Calculated properties

crystal & symmetry & system & theory & remark & result & measured \\
\hline
Ga2AlN3 & P-3m1 & - & LDA & - & theoretical minimum vertical band gap 2.433 eV & Ga2AlN3 (alloy, P63mc): band gap 4.09 eV (film, photoluminescence peak) \\
Pt$_4$RhFe & Amm2 & - & HSE06 & doubtful & heat of formation -0.27 eV atom⁻¹ & - \\
Cd2Zn3S4Se & I-4m2 & - & PBEsol & - & elastic stiffness c13 58.97 GPa; elastic stiffness c33 92.31 GPa; elastic stiffness c44 30.36 GPa; ν$_{VRH}$ 0.343; longitudinal sound velocity v$_l$ (polycrystalline) 4.596 km s⁻¹; shear sound speed (polycrystalline) 2.248 km s⁻¹ & - \\
Lu2CrO6 & I-42m & - & HSE06+BSE & doubtful & binding energy E$_b$ of the lowest-energy direct exciton 1.670 eV; E$_{opt}$ (first bright exciton) 2.614 eV & - \\
K2RbPS4 & I-42m & - & HSE06 & doubtful: it includes the strain energy of another functional's geometry & heat of formation -1.04 eV atom⁻¹ & - \\
FeB$_2$ & R-3m & - & PBEsol & without LO-TO splitting & highest optical phonon frequency at Γ 918 1/cm & - \\
AlCu$_2$Pt & F-43m & - & LDA+SOC & - & theoretical band-gap energy 0.00 eV & - \\
AgCd$_3$Nb$_6$ & Amm2 & - & PBEsol & - & heat of formation 0.09 eV atom⁻¹ & - \\
In3Al3Sb2As4 & P3m1 & - & PET-OMAD-S+D3(BJ) (machine-learned potential) & - & mean atomic volume 26.7 A^3/atom & - \\
K2InBiCl6 & R3 & - & PBEsol & - & heat of formation -1.41 eV atom⁻¹ & - \\
AlB2-type CaSi$_2$ & - & - & MACE-MPA-0 (machine-learned potential) & - & mean atomic volume 20.3 A^3/atom & CaSi2 (P-3m1): volume 22.25 Å³/atom (diffraction) \\
AlRbS$_2$ & Ama2 & - & AFQMC & - & cohesive energy E$_c$ 4.104 eV atom⁻¹ & - \\
Hf$_2$La$_2$O$_7$ & C2/m & - & r²SCAN & - & mean high-frequency relative permittivity 3.495; n$_{avg}$ (long-wavelength limit, mean over directions) 1.869 & - \\
WC-type MoC & - & ε$_{biax}$ = +1% in the (10-10) plane & MS2 & - & DOS within ~0.2 eV of E$_F$ 0.202 states/eV per atom; mean Fermi velocity ⟨v$_F$⟩ 5.560 10⁵ m/s; energy relative to the unstrained structure 4.899 meV/atom; mean in-plane normal stress in the tension-positive convention 7.849 GPa & - \\
TiNbZrN$_3$ & P-3m1 & - & PBEsol & - & DOS within ~0.4 eV of E$_F$ 0.319 states/eV per atom; shear modulus (VRH average) 165.8 GPa; Hill Young's modulus E$_H$ 418.9 GPa; elastic stiffness c11 545.6 GPa; elastic stiffness c12 171.3 GPa; elastic stiffness c13 154.6 GPa & - \\
TiPdZnAl & F-43m & - & PBEsol & - & lowest zone-center optical phonon frequency (negative if imaginary) 121.5 1/cm & - \\
Zn$_4$YCa & Immm & - & r2SCAN+SOC & - & heat of formation -0.37 eV atom⁻¹ & - \\
Rh$_2$TaHf & P-1 & - & optB88-vdW & doubtful: it includes the strain energy of another functional's geometry & enthalpy of mixing ΔH$_{mix}$ from the P21/m end members TaRh and HfRh 26.59 meV/atom & - \\
PtFeCaSi$_2$ & I-4m2 & - & HSE06 & - & mean atomic volume 16.0 A^3/atom & - \\
Cs2Ta2TeSSe4 & P1 & - & PBEsol & - & lowest zone-center optical phonon frequency (negative if imaginary) 21.94 1/cm & - \\
Pb$_6$S$_3$Se$_2$Te & P3m1 & - & HSE06 & - & heat of formation -0.43 eV atom⁻¹ & - \\
ordered Na$_{0.5}$Li$_{0.5}$InSe$_2$ & I-4 & - & MS2 & doubtful: it includes the strain energy of another functional's geometry & heat of formation -0.88 eV atom⁻¹ & - \\
Y$_3$N$_2$ & R-3m & - & LAK & - & DOS within ~0.2 eV of E$_F$ 0.557 states/eV per atom & - \\
CdPd$_2$Pt & P4/mmm & - & vdW-DF3-opt2 & doubtful & mean Fermi velocity ⟨v$_F$⟩ 3.579 10⁵ m/s & - \\